Computed values

cotunnite-type SrH2 [Pnma] was studied in PET-OMAD-S (machine-learned potential) (remark: without LO-TO splitting), where its maximum zone-center phonon frequency (no LO-TO splitting) equals 1043 cm^-1. Bi3 Sb2 Te1 [P-3m1] was studied in DFT-PBEsol (remark: without LO-TO splitting), where its maximum zone-center phonon frequency (no LO-TO splitting) equals 125 cm^-1. Ag2 Ge1 Mo1 N4 [I-4] (on the lattice of Na2GeMoN4) was studied in DFT-PBEsol (remark: without LO-TO splitting), where its maximum zone-center phonon frequency (no LO-TO splitting) equals 884 cm^-1. Ba2 Co1 Cu2 O2 Se2 [I4/mmm] was studied in DFT-PBEsol (remark: without LO-TO splitting), where its maximum zone-center phonon frequency (no LO-TO splitting) equals 446 cm^-1. As measured, unstrained CdTe (F-43m) has a highest zone-centre phonon of 141 cm⁻¹ (Raman scattering). wurtzite CdTe [P63mc] (+2% biaxial strain in the (11-20) plane) was studied in PBEsol+D3(BJ) (remark: without LO-TO splitting), where its maximum zone-center phonon frequency (no LO-TO splitting) equals 160 cm^-1. Within DFT-PBEsol, the Y-Co-Sn compound YCo2Sn [Fm-3m] (remark: without LO-TO splitting) is found to have a maximum zone-center phonon frequency (no LO-TO splitting) of 220 cm^-1. Within MACE-MPA-0 (machine-learned potential), the Ba-Mn-Sn compound BaMn2Sn2 [I4/mmm] (+1.5% shear strain between [100] and [001]) (remark: without LO-TO splitting) is found to have a maximum zone-center phonon frequency (no LO-TO splitting) of 167 cm^-1. Within MACE-MPA-0 (machine-learned potential), Cu1 In1 O3 Se1 Sr2 [P4/nmm] (remark: without LO-TO splitting) is found to have a maximum zone-center phonon frequency (no LO-TO splitting) of 581 cm^-1. cadmium bismuth hafnium oxide (CdBi2HfO6) [R3] (on the lattice of MgBi2HfO6) was studied in r²SCAN+D3(BJ)-ATM (remark: without LO-TO splitting), where its maximum zone-center phonon frequency (no LO-TO splitting) equals 717 cm^-1. Within DFT-PBEsol, calcium lanthanum iron oxide (Ca2LaFeO6) [Fm-3m] (remark: not the ground state; without LO-TO splitting) is found to have a maximum zone-center phonon frequency (no LO-TO splitting) of 786 cm^-1. Within B3LYP, Zn2SnGeN4 [I-4] (remark: without LO-TO splitting) is found to have a maximum zone-center phonon frequency (no LO-TO splitting) of 709 cm^-1. Within PET-OMat-S (machine-learned potential), zirconium rhodium arsenide (ZrRhAs) [F-43m] (remark: without LO-TO splitting) is found to have a maximum zone-center phonon frequency (no LO-TO splitting) of 216 cm^-1. the Mg-Nb-Cu-Ni compound MgNbCuNi [F-43m] was studied in SevenNet-l3i5 (machine-learned potential) (remark: without LO-TO splitting), where its maximum zone-center phonon frequency (no LO-TO splitting) equals 309 cm^-1. Within DFT-PBEsol, the Mg-Cu-Cd compound MgCu2Cd [Fm-3m] (remark: without LO-TO splitting) is found to have a maximum zone-center phonon frequency (no LO-TO splitting) of 255 cm^-1. Within DFT-PBEsol, C1 Cd1 N2 [R-3m] (-1.5% uniaxial strain along [11-20]) (remark: without LO-TO splitting) is found to have a maximum zone-center phonon frequency (no LO-TO splitting) of 2022 cm^-1. Pb4 S1 Se2 Te1 [P4/mmm] (-1% biaxial strain in the (001) plane) was studied in DFT-r2SCAN (remark: without LO-TO splitting), where its maximum zone-center phonon frequency (no LO-TO splitting) equals 175 cm^-1. Al1 As1 Ga3 Sb3 [Pmm2] (+2.4% biaxial strain in the (100) plane, other dimensions held) was studied in SevenNet-0 (machine-learned potential) (remark: without LO-TO splitting), where its maximum zone-center phonon frequency (no LO-TO splitting) equals 282 cm^-1. Within DFT-HSE06, the Mn-Ni compound MnNi5 [Cmmm] (remark: without LO-TO splitting) is found to have a maximum zone-center phonon frequency (no LO-TO splitting) of 276 cm^-1. Within WC, rubidium gold bromide (Rb2AuBr) [P4/mmm] (remark: without LO-TO splitting) is found to have a maximum zone-center phonon frequency (no LO-TO splitting) of 98 cm^-1. Within DFT-r2SCAN, F1 I1 Rb1 [I4/mmm] (remark: without LO-TO splitting) is found to have a maximum zone-center phonon frequency (no LO-TO splitting) of 262 cm^-1. Y2SnS [R-3m] (on the lattice of Y2GeS) was studied in HSEsol (remark: without LO-TO splitting), where its maximum zone-center phonon frequency (no LO-TO splitting) equals 289 cm^-1. LiZrNO [Pmmn] (on the lattice of LiTiNO) was studied in DFT-PBEsol (remark: without LO-TO splitting), where its maximum zone-center phonon frequency (no LO-TO splitting) equals 766 cm^-1. lead bismuth sulfide (PbBi2S4) [R-3m] was studied in rVV10 (remark: without LO-TO splitting), where its maximum zone-center phonon frequency (no LO-TO splitting) equals 243 cm^-1. Within DFT-PBEsol, lanthanum tantalum oxide (La3TaO7) [C222_1] (remark: without LO-TO splitting) is found to have a maximum zone-center phonon frequency (no LO-TO splitting) of 807 cm^-1.